Calculated properties

Formula, Space group, Functional, Remark, Result, measured
MgHgSiGeP₄, #82, PET-MAD-S 1.6+D3(BJ) (machine-learned potential), -, elastic stiffness coefficient c44 48.56 GPa; maximum zone-centre vibrational frequency of the computational cell 465.0 cm⁻¹; MgHgSi₂P₄–MgHgGe₂P₄ mixing energy (I4̄ endmembers as reference) -0.960 meV atom⁻¹; Poisson's ratio (Hill) 0.291; polycrystalline P-wave velocity 5.315 km s⁻¹; vt (polycrystal) 2.883 km s⁻¹, -
Ga₂In₃N₅, #160, MACE-MPA-0 (machine-learned potential), -, elastic stiffness coefficient c44 46.61 GPa; Poisson's ratio (Hill) 0.303; empirically estimated Vickers hardness 8.228 GPa; polycrystalline P-wave velocity 5.487 km s⁻¹; vt (polycrystal) 2.916 km s⁻¹; Debye temperature derived from elastic moduli 399.2 K, -
Li₄BaAs₂, #166, PET-OMAD-S (machine-learned potential), -, elastic stiffness coefficient c44 23.31 GPa; Poisson's ratio (Hill) 0.182; polycrystalline P-wave velocity 4.444 km s⁻¹; vt (polycrystal) 2.771 km s⁻¹; Debye temperature derived from elastic moduli 334.0 K, -
Zr4N3, I4/mmm, PET-MAD-S 1.6 (machine-learned potential), -, elastic stiffness coefficient c44 113.9 GPa; Poisson's ratio (Hill) 0.232; polycrystalline P-wave velocity 7.153 km s⁻¹; vt (polycrystal) 4.224 km s⁻¹; Debye temperature derived from elastic moduli 579.5 K, -
CaLaPt₂As₂, #164, SevenNet-0 (machine-learned potential), -, elastic stiffness coefficient c44 19.37 GPa; Poisson's ratio (Hill) 0.374; polycrystalline P-wave velocity 3.369 km s⁻¹; vt (polycrystal) 1.512 km s⁻¹; Debye temperature derived from elastic moduli 180.3 K, -
TaZrC, P3m1, PET-OMAD-S (machine-learned potential), doubtful: the cell is unstable against strain in DFT, elastic stiffness coefficient c44 48.65 GPa; Poisson's ratio (Hill) 0.306; polycrystalline P-wave velocity 4.969 km s⁻¹; vt (polycrystal) 2.629 km s⁻¹; Debye temperature derived from elastic moduli 354.7 K, -
SrNiMn₂, #160, PET-OMat-S (machine-learned potential), not the ground state, elastic stiffness coefficient c44 14.87 GPa; Poisson's ratio (Hill) 0.269; polycrystalline P-wave velocity 3.657 km s⁻¹; vt (polycrystal) 2.057 km s⁻¹; Debye temperature derived from elastic moduli 244.0 K, -
EuGe2-type BaSi₂, -, PET-OMAD-S (machine-learned potential), -, elastic stiffness coefficient c44 49.33 GPa; Poisson's ratio (Hill) 0.234; polycrystalline P-wave velocity 4.718 km s⁻¹; vt (polycrystal) 2.782 km s⁻¹; Debye temperature derived from elastic moduli 315.6 K, "BaSi2 (Pnma): longitudinal speed of sound = 4.1 km/s (measured sound velocity), Debye temperature = 260 K"
MgPb₃Sn₂S₆, #156, PET-OMAD-S (machine-learned potential), -, elastic stiffness coefficient c44 46.70 GPa; Poisson's ratio (Hill) 0.292; polycrystalline P-wave velocity 3.893 km s⁻¹; vt (polycrystal) 2.110 km s⁻¹; Debye temperature derived from elastic moduli 244.4 K, -
La₂TiTe, #166, PET-OMat-S (machine-learned potential), not the ground state, elastic stiffness coefficient c44 16.96 GPa; Poisson's ratio (Hill) 0.360; polycrystalline P-wave velocity 3.147 km s⁻¹; vt (polycrystal) 1.470 km s⁻¹; Debye temperature derived from elastic moduli 154.3 K, -
Cu2GaBiO6, R3, SevenNet-0 (machine-learned potential), -, elastic stiffness coefficient c44 27.16 GPa; Poisson's ratio (Hill) 0.389; polycrystalline P-wave velocity 4.906 km s⁻¹; vt (polycrystal) 2.095 km s⁻¹; Debye temperature derived from elastic moduli 314.8 K, -
NiCuAl2, P-6m2, EAM (force field), doubtful: it relaxed to a cell whose proportions differ from the given one's by over 8%, elastic stiffness coefficient c44 19.01 GPa; Poisson's ratio (Hill) 0.357; polycrystalline P-wave velocity 4.486 km s⁻¹; vt (polycrystal) 2.115 km s⁻¹; Debye temperature derived from elastic moduli 293.6 K, -
Ba₃BeN₂O, #123, SevenNet-0 (machine-learned potential), -, elastic stiffness coefficient c44 6.38 GPa; Poisson's ratio (Hill) 0.387, -
Cd₂GeSiAs₄, #82, DFT (PBEsol), -, elastic stiffness coefficient c44 41.45 GPa; maximum zone-centre vibrational frequency of the computational cell 371.0 cm⁻¹; Poisson's ratio (Hill) 0.293; polycrystalline P-wave velocity 4.424 km s⁻¹; vt (polycrystal) 2.392 km s⁻¹; Debye temperature derived from elastic moduli 274.4 K, -
Hg₆S₃Se₂Te, #156, MACE-MPA-0 (machine-learned potential), -, elastic stiffness coefficient c44 11.41 GPa; Poisson's ratio (Hill) 0.357; polycrystalline P-wave velocity 2.831 km s⁻¹; vt (polycrystal) 1.337 km s⁻¹; Debye temperature derived from elastic moduli 144.0 K, -
Mg₂Cd₂BeTe₅, #160, PET-OMAD-S (machine-learned potential), -, elastic stiffness coefficient c44 11.86 GPa; Poisson's ratio (Hill) 0.345; polycrystalline P-wave velocity 3.456 km s⁻¹; vt (polycrystal) 1.681 km s⁻¹; Debye temperature derived from elastic moduli 178.3 K, -
WCuPtNi, #119, PET-OMat-S (machine-learned potential), -, elastic stiffness coefficient c44 94.68 GPa; Poisson's ratio (Hill) 0.410; polycrystalline P-wave velocity 4.383 km s⁻¹; vt (polycrystal) 1.715 km s⁻¹; Debye temperature derived from elastic moduli 243.2 K, -
In₄Ga₃AlAs₈, #115, PET-OMat-S (machine-learned potential), -, elastic stiffness coefficient c44 38.22 GPa; Poisson's ratio (Hill) 0.265; empirically estimated Vickers hardness 4.449 GPa; polycrystalline P-wave velocity 4.271 km s⁻¹; vt (polycrystal) 2.415 km s⁻¹; Debye temperature derived from elastic moduli 267.9 K, -
Bi₃AsSe₆, #160, MACE-MPA-0+D3(BJ) (machine-learned potential), -, elastic stiffness coefficient c44 19.87 GPa; Poisson's ratio (Hill) 0.314, -
Ti4RuPd, P4/mmm, HISS, -, elastic stiffness coefficient c44 94.03 GPa; Poisson's ratio (Hill) 0.272; polycrystalline P-wave velocity 6.497 km s⁻¹; vt (polycrystal) 3.636 km s⁻¹; Debye temperature derived from elastic moduli 485.2 K, -
CdP₂O₆, #162, PET-MAD-S 1.6 (machine-learned potential), -, elastic stiffness coefficient c44 55.19 GPa; Poisson's ratio (Hill) 0.278; polycrystalline P-wave velocity 7.768 km s⁻¹; vt (polycrystal) 4.308 km s⁻¹; Debye temperature derived from elastic moduli 669.5 K, -
Cs₃Ag₃Sb₂, #166, PET-OMAD-S (machine-learned potential), -, elastic stiffness coefficient c44 8.56 GPa; Poisson's ratio (Hill) 0.336; polycrystalline P-wave velocity 2.178 km s⁻¹; vt (polycrystal) 1.084 km s⁻¹; Debye temperature derived from elastic moduli 110.1 K, -
Hg₄MgS₅, #160, PET-MAD-S 1.6 (machine-learned potential), -, elastic stiffness coefficient c44 11.98 GPa; Poisson's ratio (Hill) 0.386; polycrystalline P-wave velocity 3.360 km s⁻¹; vt (polycrystal) 1.446 km s⁻¹; Debye temperature derived from elastic moduli 165.4 K, -
SrPb₂SnO, #123, HSE06 hybrid DFT, -, elastic stiffness coefficient c44 29.10 GPa; Poisson's ratio (Hill) 0.266; polycrystalline P-wave velocity 3.397 km s⁻¹; vt (polycrystal) 1.918 km s⁻¹; Debye temperature derived from elastic moduli 215.5 K, -